First-principles data

With r2SCAN, we obtain for MgCuAl (I4mm, #107) (using the MgZnAl cell parameters) a density of states N(E) averaged over approximately E$_{F}$ ± 0.2 eV of 0.319 states/eV per atom, a polarization-averaged intraband plasma energy of 7.823 eV, a Drude ħω_p (ab-plane component) of 7.754 eV, a ħω_p,c of 7.961 eV, a ρ$_{0λ}$ averaged over transport directions of 9.388 10⁻¹⁶ Ω m² and an in-plane ρλ product of 9.568 10⁻¹⁶ Ω m². Calculations on CuPd5As (P4/mmm) with PBEsol yield a resistivity ρ at 300 K of 9 μΩ cm. Calculations on NiB (Cmcm) with r2SCAN yield a formation energy per atom of -0.2 eV/atom. Experiment gives it a formation enthalpy of -0.2384 eV/atom (quoted from thermochemical reference data). With r2SCAN, we obtain for Zn2SeS (P-4m2) (4 + 4 superlattice) a density ρ of 4.756 g/cm³, a nearest-neighbor distance averaged over all atoms of 2.388 Å, a lattice parameter a of 3.911 Å, a lattice parameter c of 22.07 Å, an average nearest-neighbor distance around S (CN = 4) of 2.351 Å and an average nearest-neighbor distance around Se (CN = 4) of 2.437 Å.